Computed values

Within SevenNet-l3i5 (machine-learned potential), monoclinic ordered In0.25Ga0.25Al0.5As0.5Sb0.5 (space group Pm) is found to have a volume of 28.2 Å³ per atom.

When unstrained SiO2 (C2/c) is measured, the volume is 17.22 Å³/atom (diffraction). monoclinic SiO2 (space group C2/c) (-3% uniaxial deformation along [010]) was studied in MACE-MPA-0+D3(BJ) (machine-learned potential), where its volume equals 13.6 Å³ per atom.

Within LDA, tetragonal CoNi3Si8 (space group P4/mmm) is found to have a volume of 12.6 Å³ per atom.

trigonal Au3InSn4 (space group P-3m1) (biaxially strained by -1.5% in the (11-20) plane) was studied in LDA, where its volume equals 23.3 Å³ per atom.

wurtzite MgSe (space group P63mc) was studied in PBEsol, where its volume equals 26.1 Å³ per atom.

LiGaSSe (space group I212121) was studied in PW91, where its volume equals 22.1 Å³ per atom.

orthorhombic HfZr2Ni3 (space group Amm2) (+1.2% uniaxial deformation along [100]) was studied in PBE, where its volume equals 16.6 Å³ per atom.

Within PBEsol, trigonal Ga3NPAs (space group P3m1) (biaxially strained by +3.6% in the (11-20) plane) is found to have a volume of 18.7 Å³ per atom.

Within PBEsol, LiSr3IrO6 (space group R-3c) is found to have a volume of 13.4 Å³ per atom.

orthorhombic K2PtF4 (space group Fmmm) was studied in PET-OMat-S (machine-learned potential), where its volume equals 18.8 Å³ per atom.

In the lab, Cu2ZnSnSe4 (I-42m) shows a volume of 22.93 Å³/atom (diffraction). Within PET-OMat-S+D3(BJ) (machine-learned potential), stannite-type Cu2ZnSnSe4 is found to have a volume of 22.9 Å³ per atom.

Within PET-OMAD-S (machine-learned potential), rhombohedral ordered Ga0.25Al0.75P0.5As0.5 (space group R3m) is found to have a volume of 21.6 Å³ per atom.

Within SevenNet-0 (machine-learned potential), monoclinic ordered Mg0.375Cd0.5Hg0.125Se (space group Pm) (biaxially strained by -1% in the (010) plane) is found to have a volume of 28.7 Å³ per atom.

In experiments on LiAlO2 (P41212), the volume is 10.43 Å³/atom (345 K, diffraction). Within PBEsol, alpha-LiAlO2 is found to have a volume of 8.2 Å³ per atom.

Within vdW-DF-cx, cubic Co4N (space group Pm-3m) (non-spin-polarized) is found to have a volume of 9.8 Å³ per atom.

In experiments on BaPbO3 (C2/m), the volume is 15.47 Å³/atom (diffraction). cubic BaPbO3 (space group Pm-3m) was studied in PBEsol, where its volume equals 15.7 Å³ per atom.

As measured, La2PdO4 (I4/mmm) at ambient pressure has a volume of 14.82 Å³/atom (diffraction). Nd2CuO4-type La2PdO4 (P = 2 GPa) was studied in LAK, where its volume equals 15.2 Å³ per atom.

Within PBEsol, trigonal TiCr3Al2C2 (space group P3m1) (+1.2% uniaxial deformation along [11-20]) is found to have a volume of 11.5 Å³ per atom.

monoclinic ordered Hf0.5Ti0.5MoSi2 (space group Pm) was studied in PBE, where its volume equals 15.2 Å³ per atom.

Within revPBE, orthorhombic PbGe3O8 (space group Cmmm) is found to have a volume of 11.5 Å³ per atom.

Within PBE, monoclinic ordered Hf0.625Zr0.375Si (space group C2) is found to have a volume of 17.3 Å³ per atom.

cubic Sr2TiSnO6 (space group Fm-3m) was studied in r²SCAN+SOC, where its volume equals 12.6 Å³ per atom.

orthorhombic ordered AgIn0.5Ga0.5Te2 (space group Fmm2) was studied in PET-OMat-S (machine-learned potential), where its volume equals 33.4 Å³ per atom.

Within PBEsol, Li2RhAlO4 (space group P-3m1) is found to have a volume of 10.7 Å³ per atom.